rock-salt mercury(II) telluride | r2SCAN | mean atomic volume 28 Å³ per atom [experimental value: HgTe (F-43m): volume 34.01 Å³/atom (diffraction)]
triclinic ReSSe (space group P-1), -2% (001) biaxial strain | LDA | mh* (harmonic average over directions) 0.913 m_0